{"formula": "In2B3Sb5", "sg": "R3m", "xc": "DFT (PBE)", "volume [Å³/atom]": 25}
{"formula": "HgZnO2", "sg": "P3m1", "xc": "SevenNet-l3i5 (machine-learned potential)", "volume [Å³/atom]": 15}
{"formula": "tetragonal lead zirconate (PbZrO3)", "sg": "P4mm, no. 99", "case": "biaxial ε∥ = +1.2%, (100) plane", "xc": "SevenNet-0+D3(BJ) (machine-learned potential)", "volume [Å³/atom]": 15, "expt.": "unstrained PbZrO3 (Pbam): volume 14.25 Å³/atom (300 K, diffraction)"}
{"formula": "hexagonal BrCo2P", "sg": "P-6m2, no. 187", "case": "biaxial ε∥ = -0.5%, (0001) plane", "xc": "MACE-MPA-0 (machine-learned potential)", "volume [Å³/atom]": 15}
{"formula": "tetragonal ordered W0.5Mo0.5O3", "sg": "P4mm, no. 99", "case": "under an applied pressure of 3 GPa", "xc": "DFT-LDA", "volume [Å³/atom]": 13}
{"formula": "monoclinic ordered Ga0.75Al0.25N", "sg": "Cm, no. 8", "case": "biaxial ε∥ = +1%, (001) plane", "xc": "PET-OMat-S+D3(BJ) (machine-learned potential)", "volume [Å³/atom]": 11}
{"formula": "orthorhombic CoMoRuW", "sg": "Pmmm, no. 47", "xc": "MACE-MPA-0 (machine-learned potential)", "volume [Å³/atom]": 14}
{"formula": "Ti2Ta2Ru5Ni", "sg": "P4mm", "case": "-1.2% uniaxial strain along [100]", "xc": "PET-OMat-S (machine-learned potential)", "volume [Å³/atom]": 15}
{"formula": "orthorhombic BeS2", "sg": "Cccm, no. 66", "case": "biaxial ε∥ = +3%, (001) plane", "xc": "DFT (PBEsol)", "volume [Å³/atom]": 21}
{"formula": "monoclinic CdO6PbS2", "sg": "Pm, no. 6", "case": "uniaxial [001] strain of +3%", "xc": "PET-OMAD-S (machine-learned potential)", "volume [Å³/atom]": 14}
{"formula": "MnFeO3", "sg": "R3c", "xc": "DFT (PBEsol)", "volume [Å³/atom]": 9}
{"formula": "cubic perovskite CsCaBr3", "sg": "Pm-3m", "xc": "DFT-LDA", "volume [Å³/atom]": 34}